{"formula": "AlInSb2", "sg": "P3m1", "xc": "PET-OMAD-S (machine-learned potential)", "G_Hill [GPa]": 22.27, "VRH Young's modulus [GPa]": 57.56, "C11 [GPa]": 76.09, "C12 [GPa]": 33.51, "C13 [GPa]": 26.46, "C33 [GPa]": 90.56}
{"formula": "GaAl2N3", "sg": "I-4m2", "xc": "GGA-PBEsol", "G_Hill [GPa]": 113.6, "VRH Young's modulus [GPa]": 286.0, "C11 [GPa]": 388.8, "C12 [GPa]": 50.74, "C13 [GPa]": 155.8}
{"formula": "B1 silver chloride", "xc": "GFN1-xTB (tight binding)", "G_Hill [GPa]": 8.93, "VRH Young's modulus [GPa]": 25.58, "C11 [GPa]": 105.2, "C12 [GPa]": 42.25, "C44 [GPa]": 2.41, "VRH Poisson's ratio": 0.433, "experiment": "shear modulus = 7.94 GPa (rock salt, 295 K, Hill average of single-crystal elastic constants, ultrasonic pulse), Young's modulus = 19.99 GPa (single crystal), C11 = 59.85 GPa (NaCl type, single crystal, 300 K, adiabatic), C12 = 39.1 GPa (at a low temperature, from ultrasonic speeds of sound, on a single crystal), C44 = 6.22 GPa (single crystal), Poisson's ratio = 0.41 (cerargyrite)"}
{"formula": "Sr3CaTe4", "sg": "Pm-3m", "xc": "GGA-PBEsol", "G_Hill [GPa]": 22.58, "VRH Young's modulus [GPa]": 56.24, "ω_max(Γ) of the simulation cell [1/cm]": 136.9, "ΔH_mix relative to SrTe (Fm-3m) and CaTe (Fm-3m) [meV per atom]": 14.49, "VRH Poisson's ratio": 0.245, "polycrystalline P-wave velocity [km s⁻¹]": 3.720}
{"formula": "AuAgMg2Sb2", "sg": "P-4m2", "xc": "PET-OMAD-S (machine-learned potential)", "G_Hill [GPa]": 18.26, "VRH Young's modulus [GPa]": 50.13, "ω_max(Γ) of the simulation cell [1/cm]": 210.9, "ΔH_mix relative to MgAgSb (F-43m) and MgAuSb (F-43m) [meV per atom]": 4.926, "VRH Poisson's ratio": 0.373, "polycrystalline P-wave velocity [km s⁻¹]": 3.504}
{"formula": "aluminum antimonide", "case": "at 1 GPa", "xc": "GGA-PBEsol", "G_Hill [GPa]": 29.28, "VRH Young's modulus [GPa]": 75.25, "C11 [GPa]": 85.03, "C12 [GPa]": 45.00, "C44 [GPa]": 37.78, "experiment": "AlSb (F-43m) at ambient pressure: shear modulus = 31.9 GPa, C11 = 89.4 GPa (300 K), C12 = 44.2 GPa (single crystal, 298 K, adiabatic); AlSb (sphalerite, F-43m) at ambient pressure: C44 = 41.55 GPa (300 K, ultrasonic wave propagation); AlSb (zincblende, F-43m) at ambient pressure: Young's modulus = 79.4 GPa (isotropic polycrystal average)"}
{"formula": "Al3CuNi", "sg": "P3m1", "xc": "SevenNet-0 (machine-learned potential)", "G_Hill [GPa]": 34.40, "VRH Young's modulus [GPa]": 94.63, "C11 [GPa]": 171.5, "C12 [GPa]": 108.3, "C13 [GPa]": 92.00, "C33 [GPa]": 215.4}
{"formula": "antifluorite magnesium silicide", "case": "ε_[001] = +3%, uniaxial", "xc": "GGA-PBEsol", "G_Hill [GPa]": 42.00, "VRH Young's modulus [GPa]": 99.13, "strain energy Es [meV per atom]": 5.925, "uniaxial stress σ (positive in tension) [GPa]": 3.196, "VRH Poisson's ratio": 0.180, "polycrystalline P-wave velocity [km s⁻¹]": 7.379, "experiment": "unstrained Mg2Si (Fm-3m): shear modulus = 47.6 GPa (single crystal, isotropic average of measured single-crystal elastic constants), Young's modulus = 117.7 GPa, Poisson's ratio = 0.18"}
{"formula": "cubic cadmium sulfide", "sg": "F-43m", "xc": "GGA-PBE", "G_Hill [GPa]": 17.51, "VRH Young's modulus [GPa]": 47.40, "ΔE relative to the WZ phase [meV per atom]": 1.10, "VRH Poisson's ratio": 0.354, "polycrystalline P-wave velocity [km s⁻¹]": 4.096, "experiment": "CdS (P63mc): shear modulus = 15 GPa, Poisson's ratio = 0.38; CdS (hexagonal, P63mc): Young's modulus = 42 GPa (polycrystal, 293 K); CdS (hexagonal, point group 6mm, P63mc): longitudinal speed of sound = 4500 m/s (single crystal, extensional mode)"}
{"formula": "hexagonal cadmium telluride", "xc": "PET-OMAD-S (machine-learned potential)", "G_Hill [GPa]": 13.04, "VRH Young's modulus [GPa]": 35.33, "ΔE relative to the ZB phase [meV per atom]": 1.33, "VRH Poisson's ratio": 0.354, "polycrystalline P-wave velocity [km s⁻¹]": 3.153, "vt (polycrystal) [km s⁻¹]": 1.498, "experiment": "CdTe (F-43m): shear modulus = 14.2 GPa, Poisson's ratio = 0.4; CdTe (zincblende, F-43m): Young's modulus = 37 GPa, longitudinal speed of sound = 3.35 km/s, transverse speed of sound = 1.7 km/s (300 K)"}
{"formula": "zinc oxide", "case": "at 8 GPa", "xc": "GGA-PBEsol", "G_Hill [GPa]": 32.28, "VRH Young's modulus [GPa]": 91.43, "C11 [GPa]": 227.0, "C12 [GPa]": 166.1, "C13 [GPa]": 152.4, "experiment": "ZnO (P63mc) at ambient pressure: shear modulus = 45.6 GPa (ceramic, pore-free), Young's modulus = 123.5 GPa (ceramic, pore-free); ZnO (wurtzite, P63mc) at ambient pressure: C11 = 209.6 GPa; ZnO (zincite, P63mc) at ambient pressure: C12 = 121.1 GPa (single crystal, 298 K), C13 = 104 GPa (single crystal, 298 K)"}
{"formula": "LaKO2", "sg": "R-3m", "xc": "BLYP", "G_Hill [GPa]": 37.95, "VRH Young's modulus [GPa]": 95.35, "C11 [GPa]": 158.1, "C12 [GPa]": 51.85, "C13 [GPa]": 25.52}
{"formula": "PdLi2O2", "sg": "Immm", "xc": "GGA-PBEsol", "G_Hill [GPa]": 46.53, "VRH Young's modulus [GPa]": 120.7, "VRH Poisson's ratio": 0.297, "polycrystalline P-wave velocity [km s⁻¹]": 5.720, "vt (polycrystal) [km s⁻¹]": 3.074}
{"formula": "MgCd", "sg": "Pmma", "xc": "PET-OMAD-S (machine-learned potential)", "G_Hill [GPa]": 15.39, "VRH Young's modulus [GPa]": 41.83, "VRH Poisson's ratio": 0.359, "polycrystalline P-wave velocity [km s⁻¹]": 3.553, "vt (polycrystal) [km s⁻¹]": 1.666, "θD^el [K]": 204.1}
{"formula": "titanium carbide", "sg": "Fm-3m", "case": "cell parameters taken from ZrC", "xc": "PET-MAD-S 1.6 (machine-learned potential)", "G_Hill [GPa]": 88.14, "VRH Young's modulus [GPa]": 207.4, "C11 [GPa]": 151.4, "C12 [GPa]": 84.45, "C44 [GPa]": 164.7, "VRH Poisson's ratio": 0.176, "experiment": "unstrained TiC (face centered cubic, Fm-3m): shear modulus = 186 GPa; unstrained TiC (phase not stated): Poisson's ratio = 0.19 (near-stoichiometric); unstrained TiC (rocksalt, Fm-3m): Young's modulus = 430 GPa"}
{"formula": "gallium arsenide", "case": "under biaxial strain of -1.2% in the (001) plane", "xc": "GGA-PBEsol", "G_Hill [GPa]": 43.48, "VRH Young's modulus [GPa]": 109.0, "strain energy Es [meV per atom]": 2.436, "average in-plane normal stress (+ tensile, − compressive) [GPa]": -1.439, "VRH Poisson's ratio": 0.253, "experiment": "unstrained GaAs (F-43m): shear modulus = 46.6 GPa, Young's modulus = 117 GPa, Poisson's ratio = 0.24"}
{"formula": "Mg2BaSb2", "sg": "P-3m1", "case": "cell parameters taken from BaMg2Bi2", "xc": "PET-OMAD-S (machine-learned potential)", "G_Hill [GPa]": 21.37, "VRH Young's modulus [GPa]": 51.53, "C11 [GPa]": 58.35, "C12 [GPa]": 14.62, "C13 [GPa]": 16.09, "C33 [GPa]": 52.41}
{"formula": "ZnCdTe2", "sg": "P-4m2", "xc": "PET-OMAD-S (machine-learned potential)", "G_Hill [GPa]": 17.27, "VRH Young's modulus [GPa]": 45.71, "C11 [GPa]": 69.50, "C12 [GPa]": 22.46, "C13 [GPa]": 36.59, "C33 [GPa]": 58.53}
{"formula": "Li4H3I", "sg": "Pm-3m", "xc": "vdW-DF-cx", "G_Hill [GPa]": 18.76, "VRH Young's modulus [GPa]": 44.19, "ω_max(Γ) of the simulation cell [1/cm]": 619.8, "VRH Poisson's ratio": 0.177, "polycrystalline P-wave velocity [km s⁻¹]": 4.907, "vt (polycrystal) [km s⁻¹]": 3.073}
{"formula": "thallium bismuth selenide", "sg": "R-3m", "xc": "GGA-PBEsol", "G_Hill [GPa]": 22.83, "VRH Young's modulus [GPa]": 58.08, "C11 [GPa]": 79.04, "C12 [GPa]": 22.92, "C13 [GPa]": 31.66, "C33 [GPa]": 54.53}
{"formula": "GaInNSb", "sg": "R3m", "xc": "MACE-MPA-0 (machine-learned potential)", "G_Hill [GPa]": 20.58, "VRH Young's modulus [GPa]": 54.89, "C11 [GPa]": 79.56, "C12 [GPa]": 39.21, "C13 [GPa]": 39.69, "C33 [GPa]": 103.0}
{"formula": "gallium antimonide", "xc": "rev-vdW-DF2", "G_Hill [GPa]": 24.96, "VRH Young's modulus [GPa]": 63.21, "C11 [GPa]": 70.84, "C12 [GPa]": 32.11, "C44 [GPa]": 29.59, "VRH Poisson's ratio": 0.266, "experiment": "shear modulus = 34.2 GPa (isotropic average of measured elastic constants), Young's modulus = 88 GPa (zincblende, isotropic polycrystal average), C11 = 88.4 GPa (at 298 K, from ultrasonic wave velocities), C12 = 40.23 GPa (single crystal, 300 K), C44 = 43.3 GPa (single crystal, 298 K, adiabatic), Poisson's ratio = 0.248 (isotropic average of measured elastic constants)"}
{"formula": "SnSi3", "sg": "P3m1", "xc": "GGA-PBEsol", "G_Hill [GPa]": 41.55, "VRH Young's modulus [GPa]": 104.8, "C11 [GPa]": 129.5, "C12 [GPa]": 52.36, "C13 [GPa]": 32.36, "C33 [GPa]": 168.2}
{"formula": "indium phosphide", "xc": "GGA-PBEsol", "G_Hill [GPa]": 31.99, "VRH Young's modulus [GPa]": 82.64, "C11 [GPa]": 93.24, "C12 [GPa]": 52.50, "C44 [GPa]": 43.30, "VRH Poisson's ratio": 0.292, "experiment": "shear modulus = 34.3 GPa (isotropic average of measured elastic constants), Young's modulus = 89 GPa, C11 = 102.2 GPa (zinc-blende, single crystal, 298 K, average of three measurements, ultrasound velocity), C12 = 56.1 GPa (298 K), C44 = 46 GPa, Poisson's ratio = 0.37 (zincblende, single crystal, 300 K, stress and strain within (111) plane, derived from measured elastic constants, ultrasound velocity)"}